DFT results

AgHg2PO4 (Pbam) by r²SCAN → atomic volume 15.6 Å³/atom; vs observed: volume 15.33 Å³/atom (diffraction)
Ti5Pt4Zn (P4/mmm) by r²SCAN → atomic volume 15.4 Å³/atom
RbSrHoBr6 (P-31c) by r2SCAN+rVV10 → atomic volume 38.5 Å³/atom
NpBPO (Pmc21) by r²SCAN → atomic volume 16.7 Å³/atom
BaIr2GaSi (P4/nmm) by r²SCAN → atomic volume 19.2 Å³/atom
LaPdBi (P6_3/mmc) by r2SCAN+rVV10 → atomic volume 26.3 Å³/atom
ordered Cs0.5Rb0.5CaSb (P4mm) by r2SCAN+rVV10 → atomic volume 41.5 Å³/atom
Na2TiSi4O11·2H2O (P42_12) by r²SCAN → atomic volume 12.0 Å³/atom; vs observed: volume 12.13 Å³/atom (293 K, diffraction)